{"formula": "Ag3BiS4", "sg": "#121", "xc": "PBEsol", "remark": "without LO-TO splitting", "highest phonon wavenumber at q = 0 (without LO–TO splitting) [cm-1]": 261}
{"formula": "cubic AuCaBi", "xc": "rev-vdW-DF2", "remark": "without LO-TO splitting", "highest phonon wavenumber at q = 0 (without LO–TO splitting) [cm-1]": 174}
{"formula": "MgScTiCSn", "sg": "#47", "xc": "PBEsol", "remark": "without LO-TO splitting", "highest phonon wavenumber at q = 0 (without LO–TO splitting) [cm-1]": 613}
{"formula": "Ti2PdB2", "sg": "#65", "xc": "r2SCAN", "remark": "without LO-TO splitting", "highest phonon wavenumber at q = 0 (without LO–TO splitting) [cm-1]": 839}
{"formula": "ZrHfPt", "sg": "#129", "xc": "PBEsol", "remark": "without LO-TO splitting", "highest phonon wavenumber at q = 0 (without LO–TO splitting) [cm-1]": 223}
{"formula": "Cd2Sn2P3Sb", "sg": "C2", "case": "+4.5% biaxial strain in the (010) plane, other dimensions held", "xc": "PBEsol", "remark": "without LO-TO splitting", "highest phonon wavenumber at q = 0 (without LO–TO splitting) [cm-1]": 282}
{"formula": "BAl3P3Sb", "sg": "Amm2", "xc": "PBEsol", "remark": "without LO-TO splitting", "highest phonon wavenumber at q = 0 (without LO–TO splitting) [cm-1]": 605}
{"formula": "RuIn3", "sg": "#136", "case": "+2.4% biaxial strain parallel to (110)", "xc": "r2SCAN", "remark": "without LO-TO splitting", "highest phonon wavenumber at q = 0 (without LO–TO splitting) [cm-1]": 254}
{"formula": "LuCoIrGe2", "sg": "#119", "case": "+0.75% biaxial strain parallel to (001)", "xc": "r2SCAN", "remark": "without LO-TO splitting", "highest phonon wavenumber at q = 0 (without LO–TO splitting) [cm-1]": 303}
{"formula": "MgSc2HfN4", "sg": "P2/m", "case": "+2% uniaxial strain along [100]", "xc": "r2SCAN", "remark": "without LO-TO splitting", "highest phonon wavenumber at q = 0 (without LO–TO splitting) [cm-1]": 678}
{"formula": "AlB2", "sg": "P6/mmm", "case": "-1% uniaxial strain along [0001]", "xc": "r2SCAN", "remark": "without LO-TO splitting", "highest phonon wavenumber at q = 0 (without LO–TO splitting) [cm-1]": 1003, "experiment": "unstrained AlB2 (hexagonal AlB2-type, P6/mmm): highest zone-centre phonon 980 cm⁻¹ (Raman scattering)"}
{"formula": "Rh2Zr3Cd", "sg": "Fmmm", "xc": "PBEsol", "remark": "without LO-TO splitting", "highest phonon wavenumber at q = 0 (without LO–TO splitting) [cm-1]": 236}
{"formula": "ScAl3O6", "sg": "#187", "xc": "SevenNet-l3i5 (machine-learned potential)", "remark": "without LO-TO splitting", "highest phonon wavenumber at q = 0 (without LO–TO splitting) [cm-1]": 844}
{"formula": "NaCu3TiS4", "sg": "#215", "xc": "PET-OMat-S (machine-learned potential)", "remark": "without LO-TO splitting", "highest phonon wavenumber at q = 0 (without LO–TO splitting) [cm-1]": 454}
{"formula": "HfMoSi2C4", "sg": "#156", "xc": "SevenNet-l3i5 (machine-learned potential)", "remark": "without LO-TO splitting", "highest phonon wavenumber at q = 0 (without LO–TO splitting) [cm-1]": 843}
{"formula": "V5Ni", "sg": "Cmmm", "case": "at 3 GPa", "xc": "MEAM (force field)", "remark": "without LO-TO splitting", "highest phonon wavenumber at q = 0 (without LO–TO splitting) [cm-1]": 338}
{"formula": "TiNiSi4", "sg": "R-3m", "xc": "PBEsol", "remark": "without LO-TO splitting", "highest phonon wavenumber at q = 0 (without LO–TO splitting) [cm-1]": 418}
{"formula": "Be4SiGe", "sg": "R-3m", "xc": "PET-OMAD-S (machine-learned potential)", "remark": "without LO-TO splitting", "highest phonon wavenumber at q = 0 (without LO–TO splitting) [cm-1]": 522}
{"formula": "Sc5Co4Ni", "sg": "#123", "case": "uniaxial strain ∥ [100]: +1.6%", "xc": "PBEsol", "remark": "without LO-TO splitting", "highest phonon wavenumber at q = 0 (without LO–TO splitting) [cm-1]": 308}
{"formula": "Ba3Ti2S6", "sg": "#139", "xc": "MACE-MPA-0 (machine-learned potential)", "remark": "without LO-TO splitting", "highest phonon wavenumber at q = 0 (without LO–TO splitting) [cm-1]": 318}
{"formula": "Bi2OS2", "sg": "#72", "case": "strained +3% in shear between [100] and [001]", "xc": "r²SCAN+D3(BJ)", "remark": "without LO-TO splitting", "highest phonon wavenumber at q = 0 (without LO–TO splitting) [cm-1]": 452}
{"formula": "AgIrS2", "sg": "#166", "xc": "PBEsol", "remark": "without LO-TO splitting", "highest phonon wavenumber at q = 0 (without LO–TO splitting) [cm-1]": 423}
{"formula": "Ga2AlBP4", "sg": "#38", "xc": "MACE-MPA-0 (machine-learned potential)", "remark": "without LO-TO splitting", "highest phonon wavenumber at q = 0 (without LO–TO splitting) [cm-1]": 484}
{"formula": "B4PAsSb2", "sg": "#25", "case": "pressurized to 6 GPa", "xc": "HSE06", "remark": "without LO-TO splitting", "highest phonon wavenumber at q = 0 (without LO–TO splitting) [cm-1]": 757}
{"formula": "B2AsN", "sg": "#115", "case": "+1% biaxial strain parallel to (001)", "xc": "MACE-MPA-0 (machine-learned potential)", "remark": "doubtful: it relaxed to a cell whose proportions differ from the given one's by over 8%; without LO-TO splitting", "highest phonon wavenumber at q = 0 (without LO–TO splitting) [cm-1]": 771}
{"formula": "wurtzite cadmium(II) telluride", "sg": "#186", "case": "strained +4.5% in shear between [11-20] and [1-100]", "xc": "LDA", "remark": "without LO-TO splitting", "highest phonon wavenumber at q = 0 (without LO–TO splitting) [cm-1]": 160, "experiment": "unstrained CdTe (F-43m): highest zone-centre phonon 141 cm⁻¹ (Raman scattering)"}
{"formula": "Cs2RbSbF6", "sg": "#225", "xc": "LDA", "remark": "without LO-TO splitting", "highest phonon wavenumber at q = 0 (without LO–TO splitting) [cm-1]": 508}
{"formula": "CaReF6", "sg": "R-3", "case": "+1% biaxial strain in the (11-20) plane", "xc": "PBEsol", "remark": "without LO-TO splitting", "highest phonon wavenumber at q = 0 (without LO–TO splitting) [cm-1]": 656}
{"formula": "ZrNbGe2Sb2", "sg": "#99", "xc": "HSE06", "remark": "without LO-TO splitting", "highest phonon wavenumber at q = 0 (without LO–TO splitting) [cm-1]": 251}
{"formula": "K2SrMgBi2", "sg": "P-4m2", "xc": "AM05", "remark": "without LO-TO splitting", "highest phonon wavenumber at q = 0 (without LO–TO splitting) [cm-1]": 178}
{"formula": "CaCuRuSi2", "sg": "I-4m2", "xc": "PBEsol", "remark": "doubtful; without LO-TO splitting", "highest phonon wavenumber at q = 0 (without LO–TO splitting) [cm-1]": 394}
{"formula": "Pb5Mg2S5Se2", "sg": "#160", "xc": "PBEsol", "remark": "without LO-TO splitting", "highest phonon wavenumber at q = 0 (without LO–TO splitting) [cm-1]": 290}